MnCoPdNi [Pmmm], (100) in-plane biaxial strain of -1% by r²SCAN -> density of states within about 0.2 eV of the Fermi energy 0.514 states/eV per atom, average Fermi velocity 4.779 10⁵ m/s, spin polarisation of the electronic states near the Fermi level -45.90 %, maximum atom-resolved spin moment 3.773 μ_B
MgHf2Nb [Pmm2] by GGA-PBE -> density of states within about 0.2 eV of the Fermi energy 1.030 states/eV per atom, average Fermi velocity 2.150 10⁵ m/s
CuO [P63mc] by LDA (VWN) -> density of states within about 0.2 eV of the Fermi energy 1.152 states/eV per atom, average Fermi velocity 2.235 10⁵ m/s
NiSi2 (nickel disilicide) [Fm-3m] by rSCAN -> density of states within about 0.2 eV of the Fermi energy 0.273 states/eV per atom, average Fermi velocity 6.789 10⁵ m/s
KTiS2 [R-3m], (11-20) in-plane biaxial strain of -3% by GGA-PBE -> density of states within about 0.2 eV of the Fermi energy 0.460 states/eV per atom, average Fermi velocity 2.082 10⁵ m/s, spin polarisation of the electronic states near the Fermi level 52.07 %, maximum atom-resolved spin moment 0.731 μ_B, strain energy per atom 15.97 meV atom⁻¹, mean in-plane stress σ_∥ (positive = tensile) -4.035 GPa
rhombohedral lithium manganese(III) oxide [R-3m] by revPBE (remark: not the ground state) -> density of states within about 0.2 eV of the Fermi energy 0.675 states/eV per atom, average Fermi velocity 1.453 10⁵ m/s, spin polarisation of the electronic states near the Fermi level 99.50 %, maximum atom-resolved spin moment 3.723 μ_B; vs lab value: LiMnO2 (Pmmn): ordered moment = 3.69 μB (for Mn, at 11 K, by neutron diffraction, on a powder)
CoPt2Ni2Si4 [P3m1], ε_[0001] = +0.5%, uniaxial by r²SCAN -> density of states within about 0.2 eV of the Fermi energy 0.456 states/eV per atom
nickeline (nickel arsenide) [P63/mmc] by LDA -> density of states within about 0.2 eV of the Fermi energy 0.609 states/eV per atom, average Fermi velocity 5.248 10⁵ m/s
Zr2VW3 [Cmmm] by GGA-PBE -> density of states within about 0.2 eV of the Fermi energy 1.091 states/eV per atom
rocksalt hafnium monoxide by LDA -> density of states within about 0.2 eV of the Fermi energy 0.467 states/eV per atom, average Fermi velocity 7.494 10⁵ m/s
FePt2Ni4 [R-3m] by GGA-PBEsol -> density of states within about 0.2 eV of the Fermi energy 1.415 states/eV per atom, spin polarisation of the electronic states near the Fermi level -72.15 %, maximum atom-resolved spin moment 2.863 μ_B
AuCuSn2 [P-3m1], -3.6% strain along [0001], no Poisson relaxation by GGA-PBE -> density of states within about 0.2 eV of the Fermi energy 0.327 states/eV per atom, average Fermi velocity 11.57 10⁵ m/s, strain energy per atom 13.98 meV atom⁻¹, longitudinal stress in uniaxial tension (+) or compression (−) -6.258 GPa